DFT results

Q: What does PET-MAD-S 1.6 (machine-learned potential) give for In2GaB2AlAs6 (space group Cm, monoclinic)?
A: The E_form is -0.16 eV/atom.

Task: estimate the DFT-r2SCAN result for the (010) surface of HfTa2Nb2C5 (space group Imm2) (9.0 Å film).
Answer: workfunction 3.42 eV

Task: estimate the DFT (LDA) result for Va_N^{0} (site 7 of 16) in Si9Ge3N16 (space group P1, triclinic) (28-atom cell, from the pure elements).
Answer: defect formation enthalpy ΔH_f 5.03 eV

Task: estimate the DFT (LDA) result for Co_Fe in bcc Fe (1 in 32).
Answer: ΔE_sub 0.09 eV

Q: What does DFT-PBEsol give for the (11-20) surface plane of CaAlAs (space group P3m1, trigonal) (5.9 Å film)?
A: The surface energy σ is 0.75 J m⁻².

Task: estimate the DFT-r2SCAN result for NaLiAl2O4 (space group C2/m, monoclinic) (remark: doubtful: it includes the strain energy of another functional's geometry).
Answer: E_form -2.91 eV/atom

Q: What does revPBE give for Cd2Ca2AsPCl2 (space group Pmm2) (remark: doubtful: it includes the strain energy of another functional's geometry)?
A: The mixing energy relative to CdCaAsCl and CdCaPCl in the P-6m2 structure is 0.068 meV/atom.

Q: What does optB88-vdW give for the (101) surface plane of BaCu2As2 (space group I4/mmm, tetragonal) (3.9 Å film) (remark: doubtful: it includes the strain energy of another functional's geometry)?
A: The surface energy σ is 0.76 J m⁻².

Task: estimate the DFT-PBEsol result for the (010) surface plane of OsSbSe (space group P2_1/c, monoclinic) (9.5 Å film).
Answer: surface energy σ 1.31 J m⁻²

Task: estimate the DFT-PBE result for a (001) film of Rh (about 12 Å thick, with Pd for the outermost Rh).
Answer: ⟨d_NN⟩ 2.688 Å, geometric thickness (center to center of the outermost atoms) 9.611 Å and nearest-neighbour separation between a substitutional atom and the host film 2.742 Å

Q: What does DFT-PBEsol give for MgS (space group P6_3mc, hexagonal)?
A: The length of lattice vector a is 4.003 Å and the c-axis length is 26.02 Å.

Q: What does optB88-vdW give for L11 NiCu (space group R-3m, rhombohedral) (remark: doubtful)?
A: The N(E) within ~0.2 eV of E_F is 0.832 states/eV per atom.

Q: What does MS2 give for the (11-20) surface plane of ZrTaCN (space group R3m, rhombohedral) (9.6 Å film)?
A: The N(E) within ~0.2 eV of E_F is 0.286 states/eV per atom.

Q: What does r²SCAN+SOC give for the (001) surface of alpha-Sn (space group Fd-3m) (11.6 Å film, hydrogen-capped)?
A: The valence band maximum below the vacuum level is 4.81 eV.

Task: estimate the DFT-PBE result for a (100) film of WMoSi4 (about 8 Å thick ({001} on the underlying tetragonal axes)).
Answer: workfunction 4.48 eV

As measured, Mg0.5Zn0.5O (alloy) has a band gap of 4.5 eV (film, metastable solid solution).
Q: What does DFT-PBE give for Va_Zn^{0} in MgZnO2 (space group Pmn2_1, orthorhombic) (under +2% of biaxial strain in the (001) plane ({0001} on the underlying hexagonal axes), 32-atom cell)?
A: The theoretical maximum gap around the Fermi energy is 2.196 eV and the theoretical E_LUMO − E_HOMO is 0.000 eV.

When NaNiO2 (C2/m) is measured, the ordered moment is 1 μB (monoclinic Jahn-Teller distorted layered structure, powder, for Ni, neutron diffraction).
Task: estimate the DFT-PBEsol result for O'3-NaNiO2 (space group C2/m).
Answer: N(E) within ~0.4 eV of E_F 0.300 states/eV per atom, spin polarisation of the electronic states near the Fermi level 67.65 % and largest local magnetic moment (spin contribution) 0.696 μB

Q: What does DFT-r2SCAN give for the (001) surface plane of B20 PtAl (space group P2_13, cubic) (4.9 Å film) (remark: doubtful: it includes the strain energy of another functional's geometry)?
A: The surface energy σ is 1.53 J m⁻².

Q: What does DFT (LDA) give for a sheet of WMoSe2Te2 (space group Pmn21) (1 layer) (remark: doubtful)?
A: The E_vac − E_CBM is 4.77 eV.

In the lab, Al (Fm-3m) shows a mean surface energy of 0.98 J/m².
Q: What does EAM (force field) give for the (110) surface plane of Al (8.5 Å film)?
A: The surface energy σ is 1.03 J m⁻².

Task: estimate the PBE+D3(BJ) result for Ge_Ga (site 5 of 6) in InGa3TeSe3 (space group P1, triclinic) (1 in 12).
Answer: length of lattice vector a 3.958 Å, unit-cell parameter b 6.776 Å, c-axis length 16.64 Å, mean dopant–neighbour distance over the 4 closest atoms 2.561 Å and relative change in mean atomic volume 0.568 %

Q: What does DFT-HSE06 give for a (100)-oriented film of YScN2 (about 8 Å thick ({110} on the underlying cubic axes), with La for the outermost Y)?
A: The theoretical E_g (direct) is 0.433 eV.

Q: What does DFT-PBEsol give for YPtGa3 (space group I-4m2)?
A: The N(E) within ~0.2 eV of E_F is 0.425 states/eV per atom.

Task: estimate the DFT-PBE result for Hf substituting for Ti in Ti2CN (space group R-3m) (1 in 14).
Answer: ΔE_sub 0.12 eV

Task: estimate the DFT-r2SCAN result for N_i^{0} in TiN (32-atom cell).
Answer: N(E) within ~0.4 eV of E_F 0.380 states/eV per atom

Task: estimate the DFT-PBEsol result for the (010) surface plane of Ti3CrN4 (space group C2/m, monoclinic) (5.9 Å film).
Answer: ⟨d_NN⟩ 1.966 Å, z_max − z_min of the slab's atomic positions 4.412 Å and minimum interatomic distance 1.922 Å

Experiment gives SiO2 (phase not stated) a band gap of 8.8 eV (approximate value).
Task: estimate the HSE06@PBE result for α-cristobalite SiO2 (space group P41212).
Answer: theoretical energy gap 7.41 eV

Task: estimate the DFT-PBE result for As_Ga^{0} (site 5 of 5) in Ga5AlAs6 (space group P3m1, trigonal) (36-atom cell, from the pure elements).
Answer: defect formation enthalpy ΔH_f 1.76 eV

Task: estimate the DFT-PBEsol result for Va_Ca^{0} in CaYPS (space group Pmmm, orthorhombic) (under -1.6% of biaxial strain in the (100) plane (on the ordered crystal's own axes), 32-atom cell).
Answer: average nearest-neighbor outward relaxation at the defect site 0.014 Å and largest host-atom relaxation distance 0.050 Å

Q: What does MACE-MPA-0 (machine-learned potential) give for V2TaNbS8 (space group Immm)?
A: The atomic volume is 19.0 Å^3/atom.

Task: estimate the PBE+D3(BJ) result for an isolated sheet of Bi2Te2Se (space group R-3m, rhombohedral) (3 layers).
Answer: cleavage energy E_cl 0.44 J m⁻²

Task: estimate the DFT-PBEsol result for a neutral Ru vacancy (next to 4 Pt and 8 Ru) in Ru3Pt5 (space group C2/m) (24-atom cell, Ru-rich).
Answer: defect formation enthalpy ΔH_f 2.16 eV